Calculated properties

Compound	Space group	Case	expt.	Theory	Remark	Result
TiGeO3	R-3	-	-	HSE06	-	theoretical smallest direct gap 2.41 eV
ThNi2B6	Immm	-	-	r2SCAN	-	ΔEf -0.40 eV per atom
KCl	-	(110) slab	KCl (Fm-3m): surface energy = 0.11 J/m² (298 K)	r2SCAN+rVV10	-	γ_surf 0.31 J/m²
ZnLiNaBr4	Pc	-	-	DD-r2SCANH with spin-orbit coupling	-	theoretical E_gap 6.81 eV
Be2MgCl6	C2/m	-	-	r2SCAN+rVV10	-	V/N 20.1 Å³/atom
SbAsO3	Pbca	-	-	HSE06+D3	-	ΔEf -1.23 eV per atom
Hg2Ba	Imma	-	-	r2SCAN+rVV10	-	ρ 9.84 g/cm3; energy above the lowest-energy combination of other phases -63 meV per atom; cohesive energy (E_coh) 1.84 eV per atom; DOS(EF) 0.52 per eV per atom
AlBeCo2	Fm-3m	-	-	phonons alone in r2SCAN, at 300 K	-	electron λ_mfp (300 K, r2SCAN) 27.5 nm
Rb2BeTiO4	F-43m	-	-	r2SCAN	-	ΔEf -2.66 eV per atom
Sr2CuO2Cl	R-3m	-	-	r2SCAN	-	ΔEf -2.38 eV per atom
Ga5Cd2As5I4	Imm2	-	-	r2SCAN+rVV10	-	V/N 28.9 Å³/atom
IrTiSi	Pnma	-	-	isotropic Eliashberg theory in r2SCAN	-	superconducting critical temperature Tc (isotropic Migdal–Eliashberg, r2SCAN) 8.8 K
Sn3S2Br2	C2/m	-	-	r2SCAN+rVV10	-	ΔEf -0.61 eV per atom
BaLa2O4	Pnma	-	-	r2SCAN	-	ρ 6.34 g/cm3; energy above the lowest-energy combination of other phases -13 meV per atom; cohesive energy (E_coh) 6.47 eV per atom
Pd2NaS3	P6_3mc	-	-	r2SCAN+rVV10	-	ΔEf -0.63 eV per atom
AlTcTb2	Fm-3m	-	-	r2SCAN+rVV10	-	ρ 8.50 g/cm3; DOS(EF) 0.658 per eV per atom
BiAsO4	P2_1/m	-	-	r2SCAN+D4	without LO-TO splitting	maximum zone-center phonon frequency (no LO-TO splitting) 871 cm⁻¹
GaCaSi	P-6m2	-	-	PBEsol	-	V/N 20.8 Å³/atom
B2 ZnY	-	-	-	PBEsol	-	minimum eigenvalue of the electron-phonon resistivity tensor ρe-ph at 300 K 60.03 uOhm cm; resistivity anisotropy ρ_max/ρ_min 1.00; resistivity due to phonon scattering at 77 K, calculated with Ziman's formula 11.12 uOhm cm; temperature coefficient of resistivity (TCR) due to electron-phonon scattering at 300 K 0.35 % per K; Drude scattering time τ at 300 K 4.8 fs; plasma frequency (PBEsol) 4.14 eV
CuAg2AsS4	Pc	-	-	r2SCAN	-	ρ 4.77 g/cm3; energy above the lowest-energy combination of other phases 12 meV per atom; cohesive energy (E_coh) 3.23 eV per atom
ReLiO4	F-43m	-	-	r2SCAN	-	magnetic moment 0.00 Bohr magnetons per atom
KBrF4	I4/mcm	-	highest zone-centre phonon = 530 cm⁻¹ (Raman spectroscopy)	r2SCAN+rVV10	without LO-TO splitting	maximum zone-center phonon frequency (no LO-TO splitting) 518 cm⁻¹
Ti3O4F4	Pm	-	-	r2SCAN	-	theoretical smallest direct gap 2.57 eV
NbO2Br	P21/m	-	-	the Bethe-Salpeter equation (on r2SCAN's bands)	-	Eb^BSE (lowest singlet exciton) 0.315 eV